A neutral K vacancy in KNaMg2As2 in P4mm (24-atom cell) was studied in DFT (PBEsol) (remark: doubtful), where its net spin moment of the cell equals 0.295 μB and its largest spin moment on one atom equals 0.027 μB.
WMoSi4 in Cmme, #67 was studied in DFT (PBEsol), where its bulk modulus equals 227 GPa.
Within r2SCAN+rVV10, the (010) surface plane of PtNiGeSi in P2_1/m, #11 (film 7.1 angstroms in thickness) is found to have a density of states within about 0.2 eV of the Fermi level of 0.509 states/eV per atom.
The (11-20) surface plane of Al2CS in R3m, #160 (film 13.8 angstroms in thickness) was studied in r2SCAN meta-GGA, where its surface energy equals 1.28 J/m2.
Within PBEsol+D3(BJ), a free-standing 2D crystal of CdCl2 in R-3m, #166 (layer count 1) is found to have an ionization potential of 7.97 eV.
Hf5Zr3C2N6 in Pm, #6 was studied in DFT (PBEsol), where its theoretical band gap equals 0.00 eV.
Within DFT-LDA, Zr substituting for Al (next to 2 Br, 1 Cl and 1 P) in Al2PCl2Br in P2/m (1 in 8) is found to have a net spin moment of the cell of 1 μB and a largest spin moment on one atom of 0.800 μB.
Within PW91, the (101) surface of C16 Zr2Ni in I4/mcm (4.1 Å film) is found to have a work function of 2.91 eV.
Within PBE0@PBE, YNbO4 in P2/c is found to have a theoretical band gap of 6.11 eV. Measurements on YNbO4 (monoclinic fergusonite, C2/c) find a band gap of 4.56 eV (powder, 300 K, diffuse reflectance).
Within DFT (PBE), a neutral Co monovacancy (V_{Co}) in α′-CoFe (supercell of 32 atoms) (remark: doubtful) is found to have a density of states within about 0.4 eV of the Fermi level of 0.602 states/eV per atom and a spin polarisation near the Fermi level of -50.64 %.
Within optB88-vdW, the (010) surface of HfZr2N3 in C2/m (4.8 Å film) is found to have a work function of 3.72 eV.
Within DFT-LDA, a neutral P monovacancy (V_{P}) in a sheet of BP (32-atom cell, P-rich growth conditions) (remark: doubtful: it includes the strain energy of another functional's geometry) is found to have a formation energy of 6.58 eV.
A free-standing 2D crystal of SnPtS4 in C2/m, #12 (layer count 3) was studied in PBE+D3(BJ), where its mean distance to the nearest neighbour equals 2.429 Å, its height between the outermost atoms equals 13.68 Å and its mean spacing of the layers equals 5.430 Å.
A Br dopant on a Se site (Br_{Se}) (next to 1 Cd and 3 Mg) in MgCdSe2 in P6_3mc, #186 (25% Br doping) was studied in DFT (PBE), where its lattice constant a equals 4.495 Å, its lattice constant c equals 14.48 Å, its mean distance from the doped site to its 4 nearest neighbours equals 2.995 Å and its change in volume per atom equals 11.75 %.
Within SevenNet-0+D3(BJ) (machine-learned potential), Hf2SnS6 in C2/m, #12 (remark: without LO-TO splitting) is found to have a highest zone-center phonon of 328 cm-1.
Within r2SCAN meta-GGA, the (11-20) surface of Ta2CS in R-3m (8.1 Å film) is found to have a surface energy of 2.15 J/m2.